Formula	Symmetry	System	Theory	Remark	Result	observed
ordered CdS$_{0.25}$Te$_{0.75}$	I-42m, tetragonal	-	DFT (PBEsol)	doubtful	static dielectric constant 11.9	-
LiIBr2	R-3m	-	DFT (r2SCAN)	doubtful	mean electronic relative permittivity 4.443; long-wavelength refractive index (mean over directions) 2.108	-
TaPt	P4/mmm	-	DFT (r2SCAN)	-	formation energy -0.69 eV per atom	-
cubic double perovskite strontium aluminum tantalate	-	uniaxially strained by +1.2% along [001]	BEEF-vdW	without LO-TO splitting	highest zone-center phonon frequency 823 cm⁻¹	-
ScCo2Sn	Fm-3m	-	DFT (r2SCAN)	-	volume 14.7 Å³ per atom	volume = 14.81 Å³/atom (diffraction)
Al$_{3}$BP$_{3}$Sb	Pmm2, orthorhombic	in the Al$_{3}$BP$_{3}$As lattice	BEEF-vdW	-	density of states within about 0.4 eV of the Fermi level 0.090 states/eV per atom	-
Zn2ZrTiO6	R3	-	DFT (PBEsol)	-	hole mass (harmonic mean over directions) 2.470 m_e; shear modulus (Hill average) 72.66 GPa; Young's modulus (Hill average) 193.7 GPa; elastic constant C11 314.4 GPa; elastic constant C12 166.2 GPa	-
ZrPtGa$_{5}$	P4/mmm, tetragonal	-	DFT (PBEsol)	-	elastic constant C33 191.0 GPa; elastic constant C44 37.29 GPa; Poisson's ratio (Hill average) 0.342; longitudinal speed of sound in a polycrystal 4.383 km/s; transverse speed of sound in a polycrystal 2.150 km/s; elastic Debye temperature 279.1 K	-